Computed values

Q: What does r²SCAN give for Au2 Y1 (I4/mmm)?
A: The mean atomic volume is 20.9 Å³ per atom.

Q: What does r²SCAN give for Ta4VCrFe2 (P4/mmm)?
A: The mean atomic volume is 14.7 Å³ per atom.

Task: estimate the PET-OMat-S (machine-learned potential) result for Pt1 Sb2 Sr1 (Cmcm).
Answer: mean atomic volume 27.7 Å³ per atom

Q: What does PBEsol give for K1 Li1 Te1 (P4/nmm)?
A: The mean atomic volume is 29.1 Å³ per atom.
In the lab, it shows a volume of 30.12 Å³/atom (diffraction).

Q: What does r²SCAN give for As1 N1 O1 Si2 (P2₁)?
A: The mean atomic volume is 15.5 Å³ per atom.

Task: estimate the r²SCAN+rVV10 result for Ag1 Al3 Ga2 Li3 (P-62m).
Answer: mean atomic volume 15.8 Å³ per atom

Task: estimate the PET-OMAD-S (machine-learned potential) result for Ge2 V1 (Fmmm).
Answer: mean atomic volume 14.3 Å³ per atom

Task: estimate the MACE-MPA-0 (machine-learned potential) result for Mn1 Ru2 Sc3 (P4/mmm).
Answer: mean atomic volume 17.2 Å³ per atom

Q: What does PBEsol give for Ge2 Pd1 Ti2 (P4/mbm)?
A: The mean atomic volume is 15.4 Å³ per atom.

Q: What does HSE06 give for Hg2 S1 Se5 Zn4 (Cm)?
A: The mean atomic volume is 24.5 Å³ per atom.

Q: What does PBEsol give for Cd1 Li8 N4 Zn1 (P2/m)?
A: The mean atomic volume is 10.5 Å³ per atom.

Q: What does PBEsol give for Hf2 La4 O12 Ti1 (R-3)?
A: The mean atomic volume is 12.9 Å³ per atom.

Task: estimate the PBEsol result for Cu1 F3 Na1 (Pnma) (remark: doubtful: it relaxed to a cell whose proportions differ from the given one's by over 8%).
Answer: mean atomic volume 11.5 Å³ per atom

Task: estimate the N12 result for Bi1 Cu2 K4 Sb1 (Amm2).
Answer: mean atomic volume 33.5 Å³ per atom

Q: What does r²SCAN give for Ag2 Ba1 Pd1 (R-3m)?
A: The mean atomic volume is 26.0 Å³ per atom.

Task: estimate the PBEsol result for C3 Si2 Sn3 (Cm).
Answer: mean atomic volume 16.6 Å³ per atom

Task: estimate the LDA result for In2 Te3 (C2/m).
Answer: mean atomic volume 29.4 Å³ per atom
Measurements on In2 Te3 (F-43m) find a volume of 35.18 Å³/atom (diffraction).

Q: What does PET-OMat-S (machine-learned potential) give for Co1 Ge2 Sr1 (R-3m)?
A: The mean atomic volume is 20.3 Å³ per atom.

Q: What does PET-OMat-S (machine-learned potential) give for Pb2FeTaO6 (I4/m) (remark: not the ground state)?
A: The mean atomic volume is 13.0 Å³ per atom.

Task: estimate the r²SCAN+rVV10 result for TiMo2NbTe8 (Pmm2).
Answer: mean atomic volume 26.4 Å³ per atom

Q: What does HSE06 give for Ge1 N2 O1 Si1 (Cc)?
A: The mean atomic volume is 12.8 Å³ per atom.

Task: estimate the PBEsol result for Co1 Pd2 Pt2 (I4/mmm).
Answer: mean atomic volume 14.0 Å³ per atom

Q: What does PET-OMat-S+D3(BJ) (machine-learned potential) give for Br1 Cl1 Zr1 (R3m)?
A: The mean atomic volume is 22.7 Å³ per atom.

Q: What does PBEsol give for Si1 Ta1 W1 (Ima2)?
A: The mean atomic volume is 15.1 Å³ per atom.